Simulation summary

formula, space group, case, theory, remark, result, experiment
BaMgPtGe2, I-4m2, "(100) surface, 8.8 Å film", DFT-HSE06, -, calculated band-gap energy 0.00 eV, -
Fe3Se4, R-3, -, DFT-r2SCAN, -, density of states N(E) averaged over approximately EF ± 0.4 eV 0.594 states/eV per atom; DOS spin polarization near EF -13.84 %; maximum atom-resolved spin moment 1.974 μB, "Fe3Se4 (monoclinic Cr3S4 type, C2/m): ordered moment 2.27 μB (powder, for Fe, 4.2 K, neutron diffraction)"
MgZnSn3O8, Cm, "neutral zinc on the tin site (Zn_Sn) (site 2 of 2), 26-atom supercell", DFT (LDA), -, calculated width of the largest electronic gap close to EF 1.539 eV; calculated gap between the highest occupied and lowest unoccupied levels 0.000 eV, -
Ti4Hf2Ir4Co2AlGa3, Fmm2, -, DFT-r2SCAN, -, "density of states N(E) averaged over approximately EF ± 0.4 eV 0.690 states/eV per atom; E_mix (ref. Ti2HfIr2CoAl2 and Ti2HfIr2CoGa2, both P-4m2) 2.355 meV per atom", -
InAlS2, I4/mcm, "neutral Al interstitial, 32-atom cell", DFT-r2SCAN, -, maximum host-atom displacement Δr_max 0.821 angstrom, -
SrIrIn6, Pmma, "neutral strontium vacancy defect (Vac_Sr), vs. pure elements, 32 atoms/cell", PET-OMat-S (machine-learned potential), -, defect formation enthalpy ΔHf 1.87 eV, -
ZrTi2Pt9, P4/mmm, -, SCAN+rVV10, "doubtful: the average over energy may be far from the value at the Fermi level itself, and can even change the other way", density of states N(E) averaged over approximately EF ± 0.4 eV 0.497 states/eV per atom, -
Zr2Ni12Si7, P-3, "copper on the silicon site (Cu_Si) (6-fold site), 1/14 substitution", r2SCAN+rVV10, "doubtful: the average over energy may be far from the value at the Fermi level itself, and can even change the other way", density of states N(E) averaged over approximately EF ± 0.4 eV 0.521 states/eV per atom, -
Ba4PbSn3O12, Im-3m, -, r2SCAN+rVV10, doubtful, calculated width of the largest electronic gap close to EF 0.777 eV, -
NaMn3O6, C2/m, "(010) surface, 12.6 Å film", r2SCAN+rVV10, doubtful: it includes the strain energy of another functional's geometry, E_surf 1.11 J m⁻², -
MgNi4P2, R-3m, "(10-11) surface plane, t_film = 9.7 Å", DFT-r2SCAN, -, density of states N(E) averaged over approximately EF ± 0.2 eV 0.563 states/eV per atom, -
PdCo2NiGe2, P3m1, -, DFT-HSE06, -, magnetization M 0.51 μB per atom, -
SrPtCuAl5, Imm2, "(010) surface plane, t_film = 18.2 Å", SevenNet-0 (machine-learned potential), -, E_surf 0.88 J m⁻², -
LiFeO3, P1, "cobalt on the iron site (Co_Fe) (site 2 of 2), 1/6 substitution", DFT-r2SCAN, not the ground state, net spin magnetisation per cell 17 μB; maximum atom-resolved spin moment 2.331 μB, -
Hf2MnFe3, R-3m, -, DFT-PBEsol, -, unit cell dimension a 4.854 angstrom; lattice parameter c 11.97 angstrom; volumetric mass density 11.82 g/cm^3; mean nearest-neighbour distance 2.569 angstrom; mean bond length at the Fe site for 6-fold coordination 2.431 angstrom, -
MgAg6Al, P4/mmm, "neutral Ag vacancy (site 1 of 2), 32-atom cell", HISS, -, density of states N(E) averaged over approximately EF ± 0.4 eV 0.248 states/eV per atom, -